With PW91, we obtain for Mg₂SSe in P3m1, no. 156 (remark: doubtful: it includes the strain energy of another functional's geometry) a formation energy per atom of -1.4 eV atom⁻¹. With r²SCAN, we obtain for Ni9Al2Ge in P-3m1 a theoretical band gap of 0.0 eV. Calculations on Cs2HF in R-3m with PET-MAD-S 1.6 (machine-learned potential) yield a frequency of the lowest Γ-point optical mode (negative values denote imaginary frequencies) of 45.63 cm⁻¹. Calculations on the (010) TiSiN₂O surface in Cc, no. 9 (8.7 Å film) with PW91 (remark: doubtful: it includes the strain energy of another functional's geometry) yield a surface energy σ of 1.6 J/m^2. With GGA-PBEsol, we obtain for an I-for-Se substitution (next to 2 Sn and 1 Ti) in a sheet of ZrTiSnSe₆ (5.56% I) a vertical height h between the lowest and highest atoms of 3.564 angstrom, a ⟨d⟩ from the doped site to its 3 NNs of 3.019 angstrom and a ΔA_atom/A_atom of 0.951 %. Calculations on a two-dimensional crystal of BiSb₅Te₉ in Cm, no. 8 (2 layers) with PBE+D3(BJ) yield a conduction band minimum below the vacuum level of 4.3 eV. With GGA-PBE, we obtain for the (100) C54-TiSi₂ surface (6.0 Å film) a work function φ of 4.0 eV. Measurements on TiSi2 (Fddd) find a work function of 4.53 eV (photoemission in ultrahigh vacuum). With RPBE, we obtain for a neutral vacancy on the Cu sublattice in NaCuSe in P4/nmm, no. 129 (24-atom cell, from the pure elements) (remark: doubtful: it includes the strain energy of another functional's geometry) a defect formation energy of -0.2 eV. Calculations on the (100) Pt₂GeSi surface in Pmn2₁, no. 31 (7.3 Å film) with GGA-PBE yield a density of states within about 0.2 eV of the Fermi energy of 0.410 states/eV per atom. With r²SCAN, we obtain for the (100) Sr₂LaTaAs₄ surface in C2/m, no. 12 (7.1 Å film) a density of states within about 0.2 eV of the Fermi energy of 0.506 states/eV per atom. With vdW-DF-cx, we obtain for a neutral Sn interstitial in TiSnS₃Se in P3m1, no. 156 (24-atom cell) a theoretical HOMO-LUMO gap of 0.000 eV. With GGA-PBE, we obtain for the (111) surface of Mg2Pb in Fm-3m (8.0 Å film) an average nearest-neighbor distance of 2.922 angstrom, a film thickness measured between the outermost atomic centers of 5.235 angstrom and a min. internuclear distance of 2.859 angstrom.